With r²SCAN+rVV10, we obtain for a neutral Li vacancy (6-fold site) in Li4SrBi2 (space group R-3m) (49-atom cell, from the pure elements) an E_form of 1.39 eV.

With BEEF-vdW, we obtain for a neutral V vacancy in PbBiVO5 (space group P-1) (32-atom cell, from the pure elements) (remark: doubtful: it includes the strain energy of another functional's geometry) an E_form of 13.46 eV.

Calculations on an Al_Ga center (site 1 of 6) in rhombohedral Ga6InP7 (space group R3m) (1/18 substitution) with r2SCAN yield a unit cell dimension a of 3.898 Å, a unit-cell edge length c of 67.06 Å, an avg. dopant–NN distance (4 neighbors) of 2.372 Å and a relative change in mean atomic volume of 0.065 %.

With PBEsol+SOC, we obtain for Heusler AlCo2Ti a DOS within ~0.4 eV of E_F of 0.592 states/eV per atom, a largest on-site spin moment of 0.552 μB and a maximum on-site orbital magnetic moment (absolute value) of 0.013 μB. Experimentally, AlCo2Ti (Fm-3m) has an ordered moment of 0.35 μB (for Co).